DFT results

Compound & Space group & System & Method & Calculated band gap [eV] & measured \\
\hline
Xe & R$\bar{3}$m & P = 4 GPa & r2SCAN+D3(BJ) & 7.2 & Xe (Fm-3m) at ambient pressure: optical gap 8.37 eV (n=1 exciton in vacuum-ultraviolet absorption) \\
TlNO$_{2}$ & P3$_{1}$21 & (0001) plane strained biaxially by -2.4% & DFT-HSE06 & 3.0 & - \\
Sc$_{3}$TlO & Pm$\bar{3}$m & - & DFT-PBEsol & 0.0 & - \\
In$_{2}$Ga$_{2}$Te$_{3}$Se$_{3}$ & Cm & in the In$_{2}$Ga$_{2}$Te$_{3}$S$_{3}$ lattice & GW (G0W0 from r2SCAN) & 1.2 & - \\